First-principles data

Formula  Symmetry  System  experiment  Theory  Remark  Calculated E<sub>gap</sub> [eV]
Cs<sub>2</sub>Cd<sub>2</sub>O<sub>3</sub>  C2/m, monoclinic  -  -  hybrid DFT (HSE06)  -  2.35
RbGeBr3  P21/m  -  RbGeBr3 (perovskite): band gap 2.74 eV  hybrid DFT (HSE06)  -  3.95
Au2Al  Fm-3m  -  Au2Al (phase not stated): band gap 0 eV (metallic, no gap)  r2SCAN+rVV10  -  0.00
Ti<sub>2</sub>VB<sub>2</sub>C<sub>2</sub>  R3m, rhombohedral  -  -  DFT (r2SCAN)  -  0.00
Ca<sub>2</sub>BiF  P2<sub>1</sub>/c, monoclinic  start: r²SCAN  -  GW (G0W0 from r2SCAN)  -  2.01
Ba<sub>2</sub>Mg<sub>4</sub>Bi<sub>3</sub>Sb  P3m1, trigonal  -  -  hybrid DFT (HSE06)  -  1.22
thulium(III) sulfide  Pnma, orthorhombic  -  Tm2S3 (cubic): band gap 2.43 eV  DFT (r2SCAN)  4f levels left out  0.95
delafossite AgAlO2  R-3m  -  band gap 3.2 eV (3-layer polytype, powder, diffuse reflectance)  DD-r2SCANH with spin-orbit coupling  -  3.36